{"formula": "rhombohedral sodium metaniobate", "sg": "R3c", "xc": "DFT-PBE", "calculated E_g^dir [eV]": 2.846, "experimental value": "NaNbO3 (Pbcm): smallest direct gap = 4.45 eV (295 K, spectroscopic ellipsometry)"}
{"formula": "Ta3NbO10", "sg": "Amm2", "case": "ε = +1.5% along [100], all other strain components zero", "xc": "DFT-PBEsol", "calculated E_g^dir [eV]": 2.652}
{"formula": "ScBN2", "sg": "P3m1", "case": "cell parameters taken from InBN2", "xc": "DFT-PBE", "calculated E_g^dir [eV]": 1.790}
{"formula": "tetragonal platinous sulfide", "case": "(001) biaxial strain, ε = +0.75%", "xc": "GW (G0W0 from PBE)", "calculated E_g^dir [eV]": 1.412, "experimental value": "unstrained PtS (tetragonal, B17, P42/mmc): optical gap = 0.8 eV (polycrystal)"}